Simulation summary

Formula & Symmetry & Case & Method & Remark & Result & expt. \\
\hline
Ni4Nb & I4/m & - & DFT-HSE06 & - & incompressibility 222 GPa & - \\
K3FrI4 & Cmmm & - & HSE06+BSE & - & index of refraction at 589 nm (excitons included) 1.931 & - \\
LaBN2 & R-3m & -2.25% biaxial strain parallel to (10-10), zero out-of-plane strain & M08-HX & - & calculated minimum vertical band gap 6.589 eV & - \\
HgZn3Se3Te & P3m1 & - & DFT-r2SCAN & - & minimum optical phonon frequency ω_min at the Γ point (imaginary modes negative) 24.99 1/cm; directionally averaged lattice thermal conductivity κL at 300 K 2.492 W/(m·K); κ_lat ⊥ c at 300 K 3.112 W/(m·K); directionally averaged lattice thermal conductivity at 300 K without isotope scattering 2.554 W/(m·K) & - \\
Ga3In2N2As3 & Imm2 & - & DFT-r2SCAN & without LO-TO splitting & highest Γ-point phonon frequency 460 1/cm & - \\
Au2VNb2 & I4/mmm & - & MACE-MPA-0 (machine-learned potential) & - & incompressibility 164 GPa & - \\
AcSeCl & F-43m & - & DFT-r2SCAN & - & frequency of the highest optical mode at Γ in the computed cell 195.0 1/cm & - \\
In3AlO6 & P-6m2 & +0.8% uniaxial strain along [11-20] & DFT-r2SCAN & - & volume per atom 12 Å³ per atom & - \\
Cu3Au-type MgPt3 & - & - & DFT-PBEsol & without LO-TO splitting & highest Γ-point phonon frequency 284 1/cm & - \\
Zn6Te5O & P31m & - & DFT-PBEsol & - & formation enthalpy -0.5 eV per atom & - \\
Sn2Cu2Pd & P-6m2 & - & HSE12s & without LO-TO splitting & highest Γ-point phonon frequency 215 1/cm & - \\
CdBe4S2Se3 & Imm2 & -1.5% uniaxial strain along [010] & DFT-PBEsol & - & calculated bandgap energy 1.9 eV & - \\
ScPtNiGa & P-6m2 & - & DFT-PBEsol & - & volume per atom 15 Å³ per atom & - \\
InBiTe2 & R3m & - & DFT-r2SCAN & - & stiffness matrix element C13 11.55 GPa; stiffness matrix element C33 26.02 GPa; stiffness matrix element C44 9.84 GPa; Poisson's ratio from the Hill-averaged bulk and shear moduli 0.271; longitudinal wave velocity of the polycrystalline aggregate 2.303 km s⁻¹; aggregate shear-wave velocity VS 1.291 km s⁻¹ & - \\
Zn2HgCdSe4 & R3m & - & DFT (LDA) & - & formation enthalpy -0.5 eV per atom & - \\
molybdenum monoarsenide & P-6m2 & - & vdW-DF-cx & - & electronic DOS in a window of about ±0.2 eV centered on the Fermi energy 0.469 states/eV per atom; average band velocity magnitude at EF 5.356 10⁵ m/s & - \\
calcium oxide & - & +1.6% [110] uniaxial strain & DFT-r2SCAN & - & volume per atom 14 Å³ per atom & unstrained CaO (Fm-3m): volume = 13.94 Å³/atom (298 K, diffraction) \\
TiZrNSe & R3m & - & DFT-PBEsol & - & minimum optical phonon frequency ω_min at the Γ point (imaginary modes negative) 178.2 1/cm; phonon contribution to the basal-plane electrical resistivity at 300 K 28.79 uOhm cm; phonon resistivity ρph parallel to c at T = 300 K 33.60 uOhm cm; λ 0.571; electronic MFP λe (T = 300 K) 4.126 nm & - \\
RbCs3HFBr2 & Pm & - & DFT-r2SCAN & - & density ρ 3.757 g/cm³; mean nearest-neighbor separation 3.155 Å; a-axis length 8.054 Å; lattice constant b 4.682 Å; c 8.227 Å; angle between the a and c axes of the conventional cell 108.9 degrees & - \\
ZnAg2SiS2Te2 & C2 & - & PET-OMat-S (machine-learned potential) & without LO-TO splitting & highest Γ-point phonon frequency 458 1/cm & - \\
Rh2SrSiAs & I4mm & - & DFT-PBEsol & - & formation enthalpy -0.9 eV per atom & - \\
PtCuRu2O8 & Immm & -1.5% biaxial strain parallel to (100), zero out-of-plane strain & PET-OMat-S (machine-learned potential) & - & minimum optical phonon frequency ω_min at the Γ point (imaginary modes negative) 84.72 1/cm & - \\
TaCo2Al & P4/mmm & - & DFT (LDA) & - & stiffness matrix element C13 179.4 GPa; stiffness matrix element C33 344.1 GPa; stiffness matrix element C44 130.2 GPa; Poisson's ratio from the Hill-averaged bulk and shear moduli 0.309; longitudinal wave velocity of the polycrystalline aggregate 5.755 km s⁻¹; aggregate shear-wave velocity VS 3.028 km s⁻¹ & - \\
Zn4BeS5 & I-4m2 & (001) biaxial strain, ε = +1.2% & HISS & without LO-TO splitting & highest Γ-point phonon frequency 571 1/cm & - \\
geversite (platinum diantimonide) & - & (001) biaxial strain, ε = -0.75% & LAK & doubtful: the gap is so narrow that the bands may be crossed or inverted & calculated minimum vertical band gap 0.279 eV & unstrained PtSb2 (Pa-3): smallest direct gap = 0.4 eV \\
Rh5Ta3 & Cmmm & +1.6% biaxial strain parallel to (001), zero out-of-plane strain & WC & - & electronic DOS in a window of about ±0.2 eV centered on the Fermi energy 0.803 states/eV per atom & - \\
HgAlSI & P3m1 & - & DFT-PBEsol & - & a-axis length 3.724 Å; c 9.557 Å; density ρ 5.590 g/cm³; mean nearest-neighbor separation 2.707 Å; mean nearest-neighbour distance of I 2.457 Å & - \\
VMn2 & I4/mmm & - & DFT-PBEsol & - & volume per atom 11 Å³ per atom & - \\
Hf3NbC4 & Pmmm & - & DFT (LDA) & doubtful: it includes the strain energy of another functional's geometry & formation enthalpy -1.0 eV per atom & - \\
Li2LuBiTe4 & P2/m & - & WC & - & calculated bandgap energy 1.3 eV & - \\
Al2Rh3Fe & P4/mmm & +3% [100] uniaxial strain & DFT-r2SCAN & - & c 8.871 Å; density ρ 8.657 g/cm³; mean nearest-neighbor separation 2.587 Å; shortest Fe nearest-neighbour distance 2.597 Å; longest Fe–neighbour distance in the first coordination sphere 2.597 Å; mean ε_trans -1.050 % & - \\
AlHg2CuTeS3 & P1 & - & MACE-MPA-0 (machine-learned potential) & - & incompressibility 46 GPa & - \\